Simulation summary

| Formula | Space group | Functional | Remark | Result | measured |
|---|---|---|---|---|---|
| Rh2NiHf(101) surface | P4/mmm | DFT-r2SCAN | - | surface energy 2.42 J/m2 | - |
| LiCN | Pnma | DFT-r2SCAN | - | volume 17.5 Å³/atom | volume = 17.69 Å³/atom (diffraction) |
| MgIn3 | Pm-3m | r2SCAN+rVV10 | - | calculated band gap 0.00 eV | - |
| perovskite CoDyO3 | - | r2SCAN+U | - | density 8.77 g/cm³ | - |
| V3Ga2O8 | Cmce | DFT-r2SCAN | - | largest atomic moment 1.23 μB; magnetisation 0.00 T; lead of parallel spins over the best other order -30 meV per magnetic atom | - |
| PtSe2 | R-3m | DFT-r2SCAN | - | energy of formation -0.46 eV/atom | - |
| Y7WSi8O28 | P1 | r2SCAN0 | - | energy of formation -3.41 eV/atom | - |
| Ti5Mg4SiO16 | Cm | r2SCANh | - | calculated band gap 3.79 eV | - |
| Hf36RhSn18P17 | P-3m1 | DFT-r2SCAN | - | density 10.29 g/cm³; energy above competing phases 86 meV/atom; cohesive energy 5.72 eV/atom; states at Fermi level 0.62 per eV per atom | - |
| AlMo2Nb2C3 | P63mc | DFT-r2SCAN | - | net moment 0.00 μB/atom | - |
| Pd8Zr | I4/mmm | DFT-r2SCAN | - | volume 15.4 Å³/atom | - |
| TaK3Te2Se2 | Pnma | DFT-r2SCAN | - | energy of formation -1.17 eV/atom | - |
| Mg7Al22O40 | Cm | NEVPT2 | - | energy of Ni²⁺'s ³T2 band 1.334 eV; energy of Ni²⁺'s ³T1(F) band 2.25 eV; energy of Ni²⁺'s ³T1(P) band 3.78 eV | - |
| Cu16Gd15SbO48(100) surface | Cm | DFT-r2SCAN | may be polar | surface energy 1.27 J/m2 | - |
| La3SbSe6 | Cmc21 | r2SCAN+rVV10 | - | density 5.56 g/cm³; energy above competing phases 63 meV/atom; cohesive energy 4.95 eV/atom | - |
| TiCu8Sr7O16 | I4/mmm | r2SCAN+U | the magnetic order is undecided | net moment 0.03 μB/atom | - |